Computed values

We ran DFT-r2SCAN on trigonal Cd2 S1 Se3 Zn2 (space group #156) (remark: without LO-TO splitting) and found that its ω_max(Γ) is 311 cm⁻¹.

We ran DFT (LDA) on cubic Mg1 Ni1 Ru1 Zr1 (space group #216) (at the lattice parameters of ZrRuNiIn) (remark: doubtful) and found that its largest atomic spin magnetic moment is 0.000 μ_B.

When tetragonal Li2 Na1 Rb1 S2 (space group #99) is calculated with r2SCAN+D3(BJ), the calculated electronic band gap is 2.95 eV.

When trigonal S2 Te2 W1 Zr1 (space group #156) (at the lattice parameters of TiWS2Te2) is calculated with rVV10, the min. optical phonon freq. at Γ (imag. as negative) is 23.99 cm⁻¹.

When rock salt lithium fluoride (under biaxial strain of +1.6% in the (110) plane) is calculated with DFT-PBEsol (remark: without LO-TO splitting), the ω_max(Γ) is 305 cm⁻¹. Measurements on unstrained LiF (Fm-3m) find a highest zone-centre phonon of 305.2 cm⁻¹.

We ran PET-MAD-S 1.6 (machine-learned potential) on Cu3Sc2AlO6 (space group C2/m) and found that its mean phonon thermal conductivity κ_ph at a temperature of 300 K is 19.26 W/(m K) and its mean phonon thermal conductivity κ_ph at 300 K, excluding phonon-isotope scattering is 19.49 W/(m K).

When tetragonal Cu1 Rh3 (space group #139) is calculated with HISS, the Debye characteristic temperature from elastic data is 446.8 K.

When hexagonal Ga1 Y1 Zn1 (space group #186) is calculated with DFT-PBEsol, the mean atomic volume is 19.4 A^3/atom.

We ran DFT-HSE06 on ferroelectric lithium tantalate (space group #161) (under biaxial strain of +1.5% in the (0001) plane) and found that its calculated smallest direct gap is 5.289 eV. As measured, unstrained LiTaO3 (R3c) has a smallest direct gap of 4.9 eV (298 K).

We ran DFT-r2SCAN on Nb2AuC (space group R-3m) (+1.5% biaxial strain in the (10-10) plane, other dimensions held) and found that its electronic density of states near the Fermi level (within about 0.2 eV) is 0.502 states/eV per atom, its mean Fermi velocity ⟨v_F⟩ is 4.787 10⁵ m/s, its elastic strain energy is 9.455 meV/atom and its average in-plane normal stress (+ tensile, − compressive) is 6.521 GPa.

We ran PET-OMAD-S (machine-learned potential) on cubic Ag3 Cu1 (space group #221) and found that its min. optical phonon freq. at Γ (imag. as negative) is 114.8 cm⁻¹.

When hexagonal C2 In1 Nb4 Se1 (space group #187) is calculated with r2SCAN-L, the mean atomic volume is 15.4 A^3/atom.

We ran HSE06+D3(BJ) on monoclinic Br6 Ga1 In1 (space group #5) and found that its calculated electronic band gap is 3.65 eV.

When K2SnMg2Te4 (space group C2/m) is calculated with DFT-PBEsol, the VRH shear modulus G is 11.21 GPa, the Hill Young's modulus E_H is 28.47 GPa, the Poisson's ratio ν_H in the Hill approximation is 0.270, the isotropic aggregate V_P is 2.931 km s⁻¹ and the shear sound speed (polycrystalline) is 1.645 km s⁻¹.

We ran vdW-DF-cx on orthorhombic Mg1 O4 Zn3 (space group #65) (-1.6% [100] uniaxial strain) and found that its calculated smallest direct gap is 1.467 eV. As measured, Mg1 O4 Zn3 (alloy, P63mc) has a band gap of 3.83 eV (film, optical absorption).

We ran DFT-r2SCAN on hexagonal Cu1 Li1 Se1 (space group #187) and found that its mean atomic volume is 17.9 A^3/atom.

We ran DFT-HSE06 on monoclinic Cd1 Mg3 S1 Se1 Te2 (space group #8) (under 4 GPa pressure) and found that its calculated electronic band gap is 2.53 eV.

When orthorhombic As1 Au1 Ca1 (space group #38) is calculated with DFT-HSE06, the calculated electronic band gap is 0.00 eV.

When trigonal C4 Nb2 Si1 Ti1 (space group #156) is calculated with RPA@r2SCAN, the formation energy is 0.02 eV per atom.

We ran DFT-PBEsol on tetragonal Ba1 Ga3 In1 (space group #119) (remark: without LO-TO splitting) and found that its ω_max(Γ) is 208 cm⁻¹.

When tetragonal Nb1 Ru1 Si1 (space group #129) (at the lattice parameters of NbCoSi) is calculated with DFT-PBEsol, the electronic density of states near the Fermi level (within about 0.2 eV) is 0.674 states/eV per atom, the polarization-averaged intraband plasma energy is 4.666 eV, the ab-plane unscreened plasma frequency is 5.328 eV, the Drude ħω_p (c-axis component) is 2.920 eV, the product of resistivity and electron mean free path, averaged over directions is 9.829 10⁻¹⁶ Ω m² and the basal-plane ρλ is 7.994 10⁻¹⁶ Ω m².

We ran DFT-PBEsol on BiAsO4 (space group I41/a) and found that its elastic modulus C33 is 183.6 GPa, its elastic modulus C44 is 45.26 GPa, its Poisson's ratio ν_H in the Hill approximation is 0.350, its isotropic aggregate V_P is 5.157 km s⁻¹, its shear sound speed (polycrystalline) is 2.478 km s⁻¹ and its Debye characteristic temperature from elastic data is 355.9 K.

When monoclinic Pt5 Rh1 (space group #12) is calculated with DFT-PBEsol, the Debye characteristic temperature from elastic data is 281.5 K.

We ran RPA@r2SCAN on hexagonal Ga1 Hf1 Pd1 (space group #187) and found that its formation energy is -0.69 eV per atom.